compound, space group, case, functional, remark, result, lab value
NaC9H7O7, P-1, -1% uniaxial strain along [001], r²SCAN+D3(BJ), doubtful, direction-averaged hole mass m_h (harmonic mean) 2.474 m0, -
CH7P7Se4, "Pc, No. 7", -, r²SCAN+D3(BJ), -, density ρ 2.604 g cm⁻³; average nearest-neighbor distance ⟨d_NN⟩ 1.681 Å; lattice constant a 4.208 Å; unit-cell edge length b 8.503 Å; lattice parameter c 20.11 Å; conventional unit cell angle β 102.0 deg, -
FeCo8, "I4/mmm, No. 139", uniaxially strained by -2% along [100], EAM (force field), -, average volume per atom 11.1 A^3/atom, -
Zn6S3Se2Te, "R3m, No. 160", "[0001], [1-100] shear strain component = +4.5%", HSE06 hybrid DFT, -, theoretical smallest direct gap 1.243 eV; elastic strain energy 3.620 meV per atom; shear stress 1.142 GPa, -
Al3N2As, I-4m2, +1.5% biaxial strain in the (001) plane, DFT-LDA, -, average volume per atom 13.5 A^3/atom, -
Mg4Sn2STe5, "P3m1, No. 156", -, DFT (PBEsol), -, bulk modulus 51 GPa, -
PdPtSi2, "P4mm, No. 99", -, MACE-MPA-0 (machine-learned potential), -, frequency of the lowest Γ-point optical mode (negative values denote imaginary frequencies) 102.9 cm⁻¹, -
Nd2MnReGe2, "P-4m2, No. 115", -, DFT (PBEsol), -, average volume per atom 19.8 A^3/atom, -
Mg4Pt2GaSn, "P-6m2, No. 187", -, SCAN, -, D(E) averaged from about 0.2 eV below to about 0.2 eV above E_F 0.173 states/eV per atom, -
Li3AgLu4S8, "P-3m1, No. 164", -, optPBE-vdW, -, formation enthalpy -1.83 eV/atom, -
hcp Ni, P63/mmc, +0.75% shear strain between [0001] and [1-100], rMS-RPBEl, -, magnetic moment 0.69 μB per atom, "unstrained Ni (fcc, Fm-3m): saturation moment per atom = 0.606 μB (0 K)"
CrPtF6, P-1, spins alternating (001) planes, SOGGA, doubtful: it includes the strain energy of another functional's geometry, E − E(FM start) 165.7 meV per Cr atom, -
Pt2Mo-type VNi2, -, "[010], [100] shear strain component = +4.5%", MEAM (force field), doubtful: it relaxed to a cell whose proportions differ from the given one's by over 8%, elastic strain energy 10.05 meV per atom; shear stress 5.881 GPa, -
Cd5SnS5Te, "P3m1, No. 156", -, HSE06 hybrid DFT, doubtful: it includes the strain energy of another functional's geometry, formation enthalpy -0.46 eV/atom, -
C4H12Cl2CoN20, P4nc, at 16 GPa, DFT (PBEsol), -, average volume per atom 7.4 A^3/atom, "C4H12Cl2CoN20 (P4nc) at ambient pressure: volume = 10.23 Å³/atom (153 K, diffraction)"
PbC2O4, "C2/c, No. 15", ε_biax = -0.8% in the (010) plane, rev-vdW-DF2, -, average volume per atom 13.2 A^3/atom, -
C4GeSi7, P3m1, -, r2SCAN meta-GGA, -, average volume per atom 14.4 A^3/atom, -
MgTaRuCu, "F-43m, No. 216", -, MACE-MPA-0 (machine-learned potential), -, longitudinal wave speed c_L in a polycrystal 4.657 km s⁻¹; polycrystalline shear wave velocity 2.063 km s⁻¹; Θ_D (elastic) 279.6 K, -
Mo4AlSn, "I422, No. 97", -, MS1, -, formation enthalpy 0.31 eV/atom, -
beta-InSe, P63/mmc, started as P63/mmc, PET-MAD-S 1.6+D3(BJ) (machine-learned potential), -, average volume per atom 29.5 A^3/atom, -
Cu2ZnSiS2Se2, "Fmm2, No. 42", under 12 GPa, MS2, -, direction-averaged hole mass m_h (harmonic mean) 0.481 m0, -
Ta3Zr2Fe2, "C2/m, No. 12", ε_biax = +1.2% in the (001) plane, HSE06 hybrid DFT, -, D(E) averaged from about 0.2 eV below to about 0.2 eV above E_F 0.599 states/eV per atom; elastic strain energy 4.092 meV per atom; direction-averaged in-plane stress σ_ip (positive for tension) 2.901 GPa, -
MgCd2ZnTe4, R3m, -1.5% biaxial strain in the (0001) plane, HSE06 hybrid DFT, -, theoretical band gap E_g 1.75 eV, -
Ni5Au2Sb, "I4/mmm, No. 139", lattice fixed to that of Ni5Mn2Sb, DFT-LDA, -, D(E) averaged from about 0.2 eV below to about 0.2 eV above E_F 0.695 states/eV per atom, -
Mg2Zr2Sc, "I4/mmm, No. 139", -, optPBE-vdW, -, average volume per atom 22.8 A^3/atom, -
Hf3Ge2, P4/mbm, at 5 GPa, r2SCAN meta-GGA, -, volume strain ε_V -3.292 %, -
Cu2ZnSnS3Se, "Cc, No. 9", ε_biax = +3% in the (001) plane, r2SCAN meta-GGA, -, average volume per atom 21.5 A^3/atom, -
Pd5Cu3, "P63/mcm, No. 193", -, rev-vdW-DF2, doubtful: it includes the strain energy of another functional's geometry, energy per atom referenced to the P4/mmm structure 130.6 meV per atom, -
ZnSiO3, "R32, No. 155", -, SevenNet-l3i5 (machine-learned potential), -, C44 75.36 GPa; Poisson's ratio from the Hill-averaged bulk and shear moduli 0.343; longitudinal wave speed c_L in a polycrystal 7.627 km s⁻¹; polycrystalline shear wave velocity 3.727 km s⁻¹; Θ_D (elastic) 594.4 K, -
Mg2Pt9Au, "P4/mmm, No. 123", -, r²SCAN+SOC, -, formation enthalpy -0.39 eV/atom, -
α-HgS, -, -, r²SCAN+D3(BJ), -, average volume per atom 24.1 A^3/atom, volume = 23.55 Å³/atom (diffraction)
B6As, R-3m, +0.75% shear strain between [0001] and [11-20], DFT-LDA, -, elastic strain energy 0.286 meV per atom; shear stress 1.363 GPa, -